Ti2SnAsTe2 [#115] / r²SCAN+D3(BJ) / electronic density of states near the Fermi level (within about 0.2 eV): 0.425 states/eV per atom
KSe (potassium selenide) [#194] / r2SCAN meta-GGA / mass density: 2.875 g cm⁻³ / mean nearest-neighbour (NN) spacing: 2.894 Å / lattice constant a: 5.259 Å / unit-cell parameter c: 11.39 Å / mean nearest-neighbor distance dNN(Se): 2.428 Å
ScSH [#187] / GGA-PBEsol / computed Eg^dir: 0.754 eV
BaO3 (barium oxide) [#41] / r2SCAN meta-GGA (remark: without LO-TO splitting) / highest phonon wavenumber at q = 0 (without LO–TO splitting): 916 cm^-1
TiSi2 (titanium silicide) [#11] / r²SCAN-L / computed Eg: 0.00 eV [expt.: TiSi2 (Fddd): band gap = 0 eV (a metal, no gap)]
CsO2F2 [#12], keeping the RbO2F2 lattice / HSE06 hybrid DFT (remark: without LO-TO splitting) / highest phonon wavenumber at q = 0 (without LO–TO splitting): 1792 cm^-1
Cd2Pb2SnS5 (cadmium lead tin sulfide) [#160] / HISS (remark: doubtful) / effective mass of electrons: 0.23 mₑ
KYSSe [#160] / r2SCAN meta-GGA / effective mass of electrons: 0.56 mₑ